Compound, Space group, System, Method, Remark, Result, measured
Li4V5O8(AsO4)3, Pm, -, r2SCAN+U, the magnetic order is undecided, net magnetic moment μ 0.12 μB per atom, -
BaAg2SiS4, I-42m, -, HSE, -, computed minimum direct band gap 2.50 eV, "smallest direct gap 2.7 eV (powder, diffuse reflectance)"
Cs2NaAs7, P21, -, HSE, -, computed minimum direct band gap 2.15 eV, -
La4I9Br3, Pm, -, GGA-PBEsol, -, formation energy -1.65 eV per atom, -
RbCoF4, P4/mmm, -, HSE, -, formation energy -2.54 eV per atom, -
GeNb2O6, C2/c, -, r²SCAN, -, density 5.16 g/cc; atomisation energy per atom 6.28 eV per atom, -
Rb3LiBe2F8, P-3m1, -, "an optimally tuned hybrid (PBE-based, with a spin-orbit correction)", -, min. direct gap minus Eg (optimally tuned hybrid DFT) 0.15 eV, -
CrO, C2/m, transition: Néel, "r2SCAN+U fit to orders, Monte Carlo", -, T_N from exchange constants fitted to spin-configuration energies 397 K, -